1. SnCl₄ (space group P-43m): rev-vdW-DF2 computed smallest direct gap 2.564 eV
2. Rb₂PdAsP (space group P2₁/m), +2.4% biaxial strain parallel to (001), zero out-of-plane strain: HSE06 computed smallest direct gap 2.040 eV
3. CaMgS₂ (space group P4/mmm): LDA computed smallest direct gap 2.292 eV
4. ordered Sr₀.₅Ca₀.₅Bi₂O₄ (space group Cm): HISS computed smallest direct gap 4.382 eV
5. Al₅P₂AsBi₂ (space group C2): HSE06 computed smallest direct gap 1.790 eV, hole mass (harmonic mean over directions) 0.282 m_e
6. ordered TiPtGe₀.₅Si₀.₅ (space group R3m), uniaxial strain ∥ [0001]: -2.25%: evGW@r²SCAN computed smallest direct gap 1.973 eV
7. Ge3S5Se (space group Cm): LDA computed smallest direct gap 0.239 eV
8. Ba₂CaWO₆ (space group C2/m), +2% strain along the [001] axis, no transverse cell relaxation: HSE06 computed smallest direct gap 4.326 eV; vs observed: unstrained Ba2CaWO6 (I4/m): optical gap = 3.6 eV (at room temperature, from the onset of optical absorption)
9. Te (space group P3₁21), pressure: 1.5 GPa: HSE06 computed smallest direct gap 0.600 eV; vs observed: Te (P3121) at ambient pressure: band gap = 0.33 eV (0 K)
10. LiScAlBiO₆ (space group R3), +3% strain along the [1-100] axis, no transverse cell relaxation: AM05 computed smallest direct gap 0.793 eV
11. Ti₂PtNiGe₂ (space group R3m), uniaxial strain ∥ [0001]: +1%: HSE06 computed smallest direct gap 1.669 eV
12. ordered Cd₀.₅Hg₀.₅S (space group P-4m2), pressure: 2 GPa: M06-HF computed smallest direct gap 5.834 eV
13. BeO (space group I4/m), (001) in-plane biaxial strain of +3%: TASK computed smallest direct gap 8.671 eV; vs observed: unstrained BeO (P63mc): band gap = 10.6 eV
14. NaIrSe2 (space group R3m): HSE06 computed smallest direct gap 1.763 eV
15. ordered Cd₀.₂Hg₀.₄Zn₀.₄Te (space group Imm2): mBEEF computed smallest direct gap 0.344 eV
16. Au₂GeO₃ (space group Cc): PBE0 computed smallest direct gap 2.450 eV